DFT results

Compound, Symmetry, System, expt., Theory, Remark, Result
GaAl₃As₄, Cm, -, "Ga0.25Al0.75As (alloy, F-43m): band gap = 2.0 eV (300 K, indirect, Schottky barrier photoresponse)", LDA, -, calculated widest gap in the density of states around E_F 1.277 eV; calculated energy of the lowest unoccupied state relative to the highest occupied state 1.277 eV
MgCd₂HgTe₄, Amm2, "Zn_Cd center, site fraction 1/8", -, GGA-PBEsol, -, calculated widest gap in the density of states around E_F 0.401 eV; calculated energy of the lowest unoccupied state relative to the highest occupied state 0.401 eV
CdF2, P42/mnm, -, CdF2 (Fm-3m): optical gap = 8.0 eV (reflection spectroscopy), HSE, -, calculated widest gap in the density of states around E_F 4.947 eV; calculated energy of the lowest unoccupied state relative to the highest occupied state 4.947 eV
RbIn₅S₈, C2/m, "I_S center (site 4 of 4), site fraction 1/16", -, HSE, -, calculated widest gap in the density of states around E_F 2.087 eV; calculated energy of the lowest unoccupied state relative to the highest occupied state 0.000 eV
Fr₂ZnSe₂, Ibam, "neutral V_Se center, supercell of 30 atoms", -, DD-r2SCANH, -, calculated widest gap in the density of states around E_F 2.468 eV; calculated energy of the lowest unoccupied state relative to the highest occupied state 2.468 eV
ZrTe₂S₆, C2/m, "Bi_Te center, site fraction 1/6", -, LDA, -, calculated widest gap in the density of states around E_F 0.849 eV; calculated energy of the lowest unoccupied state relative to the highest occupied state 0.000 eV
Rb₂TlInI₄, P2/m, -, -, GGA-PBEsol, -, calculated widest gap in the density of states around E_F 2.424 eV; calculated energy of the lowest unoccupied state relative to the highest occupied state 2.424 eV
YCuTe2, P2/m, "Sb substituting for Te (next to 2 Cu), 1 in 16", "undoped YCuTe2 (low-temperature trigonal, P-3m1): band gap = 0.6 eV (ceramic)", HSE, -, calculated widest gap in the density of states around E_F 0.624 eV; calculated energy of the lowest unoccupied state relative to the highest occupied state 0.000 eV
BeZn₂S₃, Imm2, "Cu_Be center, site fraction 1/5", -, HSE, -, calculated widest gap in the density of states around E_F 2.731 eV; calculated energy of the lowest unoccupied state relative to the highest occupied state 0.994 eV; net magnetic moment of the simulation cell (spin only) 1 μ_B; maximum local spin moment 0.528 μ_B
wurtzite InAs, P63mc, "Mg substituting for In, 1 in 24", "InAs (wurtzite, P63mc): band gap = 0.44 eV (nanostructure, 300 K, polarized photocurrent spectroscopy)", r²SCAN, -, calculated widest gap in the density of states around E_F 0.252 eV; calculated energy of the lowest unoccupied state relative to the highest occupied state 0.000 eV
Rb2Sb2Al2O7, P-3m1, "Cl substituting for O (5-fold site), 1 in 14", -, GGA-PBEsol, -, calculated widest gap in the density of states around E_F 1.878 eV; calculated energy of the lowest unoccupied state relative to the highest occupied state 0.377 eV
monoclinic HfO₂, -, -, "band gap = 6.0 eV (monoclinic, approximate)", HSE, -, calculated widest gap in the density of states around E_F 5.686 eV; calculated energy of the lowest unoccupied state relative to the highest occupied state 5.686 eV
Ca₃SiO, Imma, "S_Si center, site fraction 1/6", "undoped Ca3SiO (Imma): band gap = 0.87 eV (powder, diffuse reflectance)", HSE, -, calculated widest gap in the density of states around E_F 0.767 eV; calculated energy of the lowest unoccupied state relative to the highest occupied state 0.000 eV
CaPbTi2O6, Amm2, -, -, HISS, -, calculated widest gap in the density of states around E_F 4.164 eV; calculated energy of the lowest unoccupied state relative to the highest occupied state 4.164 eV
CsNaHgTe₂, C2/m, "As_Te center, site fraction 1/12", -, LDA, doubtful, calculated widest gap in the density of states around E_F 0.961 eV
Fr₂Tl₃I₅, C2/m, -, -, HSE, -, calculated widest gap in the density of states around E_F 3.560 eV; calculated energy of the lowest unoccupied state relative to the highest occupied state 3.560 eV
In₃Al₃P₂As₄, C222, "S_As center, dopant: S, 25%", -, mBEEF, -, calculated widest gap in the density of states around E_F 1.481 eV; calculated energy of the lowest unoccupied state relative to the highest occupied state 0.000 eV
tetradymite-type Bi2Se2Te, -, "aluminum incorporated on the bismuth sublattice, 1 in 14", "undoped Bi2Se2Te (alloy, R-3m): band gap = 0.25 eV (ARPES at 10-80 K)", DD-r2SCANH, -, calculated widest gap in the density of states around E_F 1.389 eV; calculated energy of the lowest unoccupied state relative to the highest occupied state 1.389 eV
Ga4Al2N5P, Cm, "neutral N vacancy (site 4 of 5), 36-atom cell", -, HSE, -, calculated widest gap in the density of states around E_F 0.881 eV; calculated energy of the lowest unoccupied state relative to the highest occupied state 0.000 eV
Sr₂CdO₃, Immm, "neutral Cuᵢ center, supercell of 30 atoms", -, HSE, -, calculated widest gap in the density of states around E_F 2.981 eV; calculated energy of the lowest unoccupied state relative to the highest occupied state 0.000 eV
Ba₂Bi₂Se₅, P-3m1, "neutral V_Ba center, supercell of 36 atoms", -, LC-ωPBE, doubtful, calculated widest gap in the density of states around E_F 2.955 eV
Pb₂CdSnSe₄, R-3m, "neutral V_Pb center, supercell of 32 atoms", -, DD-r2SCANH, -, calculated widest gap in the density of states around E_F 0.389 eV; calculated energy of the lowest unoccupied state relative to the highest occupied state 0.292 eV
ZnN₆, C2, "Bi_Zn center, site fraction 1/6", -, RS-DDH, doubtful, calculated widest gap in the density of states around E_F 3.122 eV
Cu₃Mo₂O₉, P-1, -, "Cu3Mo2O9 (monoclinic P2_1/m, P21/m): ordered moment = 0.69 μB (for Cu, 1.6 K, neutron powder diffraction)", HISS, -, calculated widest gap in the density of states around E_F 4.014 eV; calculated energy of the lowest unoccupied state relative to the highest occupied state 4.014 eV; maximum local spin moment 0.788 μ_B
NaAlSe₂, I-42d, "Br_Se center, site fraction 1/16", -, HSE, -, calculated widest gap in the density of states around E_F 2.787 eV; calculated energy of the lowest unoccupied state relative to the highest occupied state 0.320 eV; net magnetic moment of the simulation cell (spin only) 1 μ_B; maximum local spin moment 0.143 μ_B
3R-MoS2, R3m, -, -, HISS, -, calculated widest gap in the density of states around E_F 1.460 eV; calculated energy of the lowest unoccupied state relative to the highest occupied state 1.460 eV
Li₂MgMnF₆, R3, "neutral Mg_Mn center, supercell of 40 atoms", -, HSE, -, calculated widest gap in the density of states around E_F 6.037 eV; calculated energy of the lowest unoccupied state relative to the highest occupied state 6.037 eV; net magnetic moment of the simulation cell (spin only) 15 μ_B; maximum local spin moment 4.424 μ_B
Y₃Sc₅N₈, Pm, -, -, r²SCAN, -, calculated widest gap in the density of states around E_F 0.380 eV; calculated energy of the lowest unoccupied state relative to the highest occupied state 0.380 eV
Pb7S2Se2Te3, P-1, "neutral Se-on-Te antisite (site 2 of 2), 28-atom cell", -, HSE, -, calculated widest gap in the density of states around E_F 0.938 eV; calculated energy of the lowest unoccupied state relative to the highest occupied state 0.938 eV
NaRaIrH6, F-43m, -, -, GGA-PBEsol, -, calculated widest gap in the density of states around E_F 3.107 eV; calculated energy of the lowest unoccupied state relative to the highest occupied state 3.107 eV
K2Ti2O5, C2/m, -, -, LDA, -, calculated widest gap in the density of states around E_F 3.240 eV; calculated energy of the lowest unoccupied state relative to the highest occupied state 3.240 eV
Zr₂Sn₂S₇Se, P3m1, "Br_S center (site 5 of 7), dopant: Br, 3.57%", -, HISS, -, calculated widest gap in the density of states around E_F 1.258 eV; calculated energy of the lowest unoccupied state relative to the highest occupied state 0.000 eV